Calculated properties

Formula & Space group & System & Theory & Result & observed \\
\hline
zinc-blende CdTe & F-43m & +1% biaxial strain in the (001) plane & PBEsol & wavenumber of the lowest-lying optical phonon at the Brillouin zone centre (negative if imaginary) 139.0 cm^-1; orientation-averaged phonon thermal conductivity at room temperature 6.433 W/(m·K); lattice contribution to the thermal conductivity normal to the c axis at room temperature 6.451 W/(m·K); c-axis lattice thermal conductivity at room temperature 6.396 W/(m·K); direction-averaged lattice contribution to the thermal conductivity at room temperature with every element isotopically pure 6.582 W/(m·K) & unstrained CdTe (F-43m): thermal conductivity = 7.5 W/(m K) (300 K), thermal conductivity = 0.06 W/(cm K), or 6 W/(m K) (298 K, approximate value); unstrained CdTe (sphalerite, F-43m): thermal conductivity = 5.85 W/(m K) (300 K) \\
alpha-Ti & P63/mmc & +1.6% biaxial strain in the (0001) plane & MEAM (force field) & wavenumber of the lowest-lying optical phonon at the Brillouin zone centre (negative if imaginary) 174.8 cm^-1 & - \\